DFT results

* Ba2AgO3Br [Cmcm]: HSE computed VBM–CBM gap 1.13 eV
* corundum-type Cr2O3: r2SCAN+U+rVV10 computed VBM–CBM gap 3.04 eV; vs experimental value: band gap 3.4 eV
* Tl2LuInSe4 [I-42m]: r2SCAN+rVV10 computed VBM–CBM gap 1.19 eV
* Ba3ZnON2 [P4/mmm]: HSE computed VBM–CBM gap 1.29 eV
* YO(OH) [Pca2_1]: GGA-PBE computed VBM–CBM gap 4.61 eV
* LiSiBO4 [I-4]: r2SCAN+rVV10 computed VBM–CBM gap 7.38 eV
* NaCl-type TbAs: GGA-PBE (remark: 4f levels left out) computed VBM–CBM gap 0.00 eV
* Sr2YTaO6 [R-3]: DD-r2SCANH with spin-orbit coupling computed VBM–CBM gap 6.52 eV; vs experimental value: Sr2YTaO6 (P21/c): optical gap 4.7 eV (at room temperature, from the onset of optical absorption)
* PrCd3As3 [P6_3/mmc]: r²SCAN (remark: 4f levels left out) computed VBM–CBM gap 0.52 eV
* La2MgZrO6 [Fm-3m]: G0W0 with spin-orbit coupling computed VBM–CBM gap 4.45 eV
* double perovskite Cs2NaBiBr6: HSE computed VBM–CBM gap 3.87 eV
* LuCl3 [Immm]: GGA-PBE computed VBM–CBM gap 4.37 eV